Calculated properties

| crystal | symmetry | case | functional | remark | volume [Å³ per atom] | experiment |
|---|---|---|---|---|---|---|
| GeAsSe | Pnna, orthorhombic | under biaxial strain of -3% in the (001) plane | PET-MAD-S 1.6+D3(BJ) (machine-learned potential) | - | 24.8 | unstrained GeAsSe (Pnna): volume 24.94 Å³/atom (diffraction) |
| HfZr₄S₃Se₇ | P3m1, trigonal | +1% [112̄0] uniaxial strain | CHGNet 0.3.0+D3(BJ) (machine-learned potential) | - | 23.9 | - |
| In₂GaN₃ | P3m1, trigonal | - | HSE06 | - | 14.1 | - |
| In₃AlSb₄ | Pm, monoclinic | - | optB88-vdW | - | 35.2 | - |
| BaS₂ | Immm, orthorhombic | - | HSE06 | - | 30.5 | BaS2 (C2/c): volume 29.04 Å³/atom (diffraction) |
| InGaAl2N4 | I-4 | -1.5% biaxial strain in the (001) plane | MS0 | - | 11.6 | - |
| TiV₂CN₂ | P3̄m1, trigonal | - | r²SCAN | - | 9.0 | - |
| MgZn₃Se₂Te₂ | P3m1, trigonal | at 8 GPa | r2SCANh+SOC | - | 23.7 | - |
| KO₂Cl | Cmcm, orthorhombic | - | LDA | - | 16.2 | volume 18.07 Å³/atom (293 K, diffraction) |
| AgTeF₆ | Fm3̄m, cubic | - | r2SCAN+D3(BJ) | - | 19.8 | - |
| PdNiIn3 | P3m1 | - | TM | - | 18.5 | - |
| cubic perovskite BaMoO3 | Pm-3m | +0.5% uniaxial strain along [001] | r²SCAN | - | 13.2 | - |
| Ag₂HgGeTe₄ | I4̄2m, tetragonal | - | r2SCAN+SOC | - | 32.2 | - |
| tetragonal PbTiO3 | P4mm | -1.2% uniaxial strain along [100] | SevenNet-0 (machine-learned potential) | - | 14.3 | unstrained PbTiO3 (P4mm): volume 12.66 Å³/atom (90 K, diffraction) |
| ZnSe | - | -1.5% [001] uniaxial strain | r2SCAN+D3(BJ)-ATM | - | 22.4 | unstrained ZnSe (F-43m): volume 22.76 Å³/atom (diffraction) |
| CoSnCl₅F | P1, triclinic | at 2 GPa | HSE06 | - | 20.8 | - |
| B2 NiAl | Pm3̄m, cubic | -1% [110] uniaxial strain | revTPSS | - | 11.6 | unstrained NiAl (Pm-3m): volume 11.96 Å³/atom (diffraction) |
| Al₂TeSSe | Cc, monoclinic | - | PBEsol | doubtful: two programs disagree under PBEsol | 27.9 | - |
| Mg2Zn3O5 | Cm | - | BEEF-vdW | - | 12.5 | - |
| Cu₃Ni₃Sn₂ | Fmmm, orthorhombic | - | HSE06 | - | 13.4 | - |
| La4N3 | Pm-3m | - | PET-MAD-S 1.6 (machine-learned potential) | - | 20.7 | - |
| InGa₃AsSb₃ | R3m, rhombohedral | - | HSE06 | - | 28.9 | - |
| AuAlS₂ | R3̄m, rhombohedral | - | PBEsol | - | 19.1 | - |
| InAlS₃ | R3c, rhombohedral | - | PBEsol | - | 19.2 | - |
| Hf₂TiS₆ | C2/m, monoclinic | - | MACE-MPA-0+D3(BJ) (machine-learned potential) | - | 20.7 | - |
| Ta₄VN₅ | P6̄m2, hexagonal | - | OFR2 | - | 10.3 | - |
| Cd₂Zn₃S₂Se₃ | Imm2, orthorhombic | - | MACE-MPA-0 (machine-learned potential) | - | 24.6 | - |
| In₅As₄Sb | I4̄m2, tetragonal | - | GFN1-xTB (tight binding) | - | 29.4 | - |
| Hg₃SSe₂ | Cmc2₁, orthorhombic | - | PET-MAD-S 1.6 (machine-learned potential) | - | 28.5 | - |
| KHI₂ | I4/mcm, tetragonal | under biaxial strain of +1.5% in the (001) plane | PET-OMat-S (machine-learned potential) | - | 37.8 | - |
| NbWRu₆Si₄ | I4/mmm, tetragonal | at 6 GPa | HISS | - | 12.7 | - |
| Mn₆Al₂GaSi₃ | Immm, orthorhombic | - | r²SCAN | - | 12.4 | - |